DFT results

compound	symmetry	case	experiment	functional	remark	highest phonon wavenumber at q = 0 (without LO–TO splitting) [cm^-1]
Ti<sub>3</sub>SrBa<sub>2</sub>O<sub>9</sub>	Pmm2, no. 25	+1% uniaxial strain parallel to [010]	-	rigid-ion Morse (force field)	doubtful; without LO-TO splitting	696
rock-salt strontium telluride	Fm-3m, no. 225	-	-	MACE-MPA-0 (machine-learned potential)	without LO-TO splitting	110
ordered AlP<sub>0.25</sub>Sb<sub>0.75</sub>	P-4m2, no. 115	shear strain of +3% between the [001] and [110] directions	-	DFT-PBEsol	without LO-TO splitting	376
ordered Ba<sub>0.5</sub>Ca<sub>0.5</sub>HfO<sub>3</sub>	Imm2, no. 44	-	-	MACE-MPA-0 (machine-learned potential)	without LO-TO splitting	764
ZnO	-	sheet	-	DFT (LDA)	without LO-TO splitting	418
Sr2HfNbO6	P4/mmm	-	-	SevenNet-0 (machine-learned potential)	without LO-TO splitting	679
B2 RuSc	-	-	-	DFT-PBE	without LO-TO splitting	208
ordered Ga<sub>0.5</sub>In<sub>0.5</sub>Sb	P3m1, no. 156	-	-	PET-OMat-S (machine-learned potential)	without LO-TO splitting	189
HfTiNbVN4	P2/m	-	-	PET-OMat-S (machine-learned potential)	without LO-TO splitting	628
VGaCs<sub>4</sub>As<sub>4</sub>	I222, no. 23	-	-	PET-OMat-S (machine-learned potential)	without LO-TO splitting	299
TiAl2	Cmmm	+1.5% uniaxial strain along [001]	-	DFT-PBE	without LO-TO splitting	343
LiCNi<sub>3</sub>	Pm-3m, no. 221	-	-	MACE-MPA-0 (machine-learned potential)	without LO-TO splitting	590
B2 HfPt	Pm-3m	-	-	DFT-PBE	without LO-TO splitting	99
chalcopyrite AGSe	-	-	highest zone-centre phonon 252 cm⁻¹ (by infrared spectroscopy)	CHGNet 0.3.0 (machine-learned potential)	without LO-TO splitting	166
Al<sub>4</sub>Sr	I4/mmm, no. 139	+3% strain along [001], no Poisson relaxation	-	DFT-PBE	without LO-TO splitting	330
hcp copper	P6<sub>3</sub>/mmc, no. 194	+0.8% (0001) biaxial strain	-	MEAM (force field)	without LO-TO splitting	219
SnGeSe2	-	sheet, -1% uniaxial strain along a shortest lattice vector	-	MACE-MPA-0 (machine-learned potential)	without LO-TO splitting	214
ordered AuGa<sub>1.75</sub>Al<sub>0.25</sub>	Amm2, no. 38	-	-	PET-OMat-S (machine-learned potential)	without LO-TO splitting	240
HgS	P3221	-	highest zone-centre phonon 342 cm⁻¹ (Raman and infrared spectroscopy)	PET-OMat-S (machine-learned potential)	without LO-TO splitting	335
ordered GaSb<sub>0.5</sub>PAs<sub>0.5</sub>	Imm2, no. 44	-	-	PET-OMat-S (machine-learned potential)	without LO-TO splitting	359
LiCs<sub>2</sub>SbI<sub>6</sub>	Fm-3m, no. 225	-1.5% (001) biaxial strain	-	DFT-PBEsol	without LO-TO splitting	234
TiCr3O6	R3	-	-	PET-OMat-S (machine-learned potential)	without LO-TO splitting	553
ordered CdS<sub>0.25</sub>Se<sub>0.25</sub>Te<sub>0.5</sub>	Pmm2, no. 25	-	-	rVV10	without LO-TO splitting	216
zirconium dioxide	P4<sub>2</sub>/nmc, no. 137	+1.2% (001) biaxial strain	unstrained ZrO2 (tetragonal, P42/nmc): highest zone-centre phonon 648 cm⁻¹ (powder, Raman spectroscopy)	DFT-PBEsol	without LO-TO splitting	634
Ag<sub>3</sub>Cl<sub>2</sub>Br	P-6m2, no. 187	-	-	DFT-PBE	without LO-TO splitting	190
In<sub>2</sub>CdSe<sub>2</sub>Te<sub>2</sub>	C2, no. 5	-	-	DFT-PBE	without LO-TO splitting	188
NbTi<sub>2</sub>CN<sub>2</sub>	P3m1, no. 156	-	-	MACE-MPA-0 (machine-learned potential)	without LO-TO splitting	608
Al<sub>5</sub>InAs<sub>2</sub>Sb<sub>4</sub>	P3m1, no. 156	-	-	PET-MAD-S 1.6 (machine-learned potential)	without LO-TO splitting	359
cubic zirconium mononitride	-	+2% (001) biaxial strain	-	PET-OMAD-S (machine-learned potential)	without LO-TO splitting	507
MoSe2	-	sheet, on the lattice of MoS2	-	PET-OMAD-S (machine-learned potential)	without LO-TO splitting	361
InGaAl2O6	R3	-	-	MACE-MPA-0+D3(BJ) (machine-learned potential)	without LO-TO splitting	686
ordered Ba<sub>0.5</sub>Sr<sub>0.5</sub>NbO<sub>3</sub>	P4/mmm, no. 123	-	-	DFT (LDA)	without LO-TO splitting	691